{"compound": "B2 cobalt aluminide", "system": "ε_biax = +0.5% in the (110) plane", "method": "EAM (force field)", "volume per atom [Å3/atom]": 11.0}
{"compound": "monoclinic ordered Ge0.25Sn0.75", "space_group": "C2/m, monoclinic", "system": "under an applied pressure of 2 GPa", "method": "LDA", "volume per atom [Å3/atom]": 29.0}
{"compound": "hexagonal CdS (cadmium sulfide)", "space_group": "P6_3mc, hexagonal", "system": "ε_biax = -0.5% in the (10-10) plane", "measured": "unstrained CdS (F-43m): volume 24.81 Å³/atom (diffraction)", "method": "Stillinger-Weber (force field)", "volume per atom [Å3/atom]": 24.7}
{"compound": "tetragonal ScGeSe2I", "space_group": "I-4m2, tetragonal", "system": "ε_biax = -2.4% in the (001) plane", "method": "PBEsol", "volume per atom [Å3/atom]": 28.4}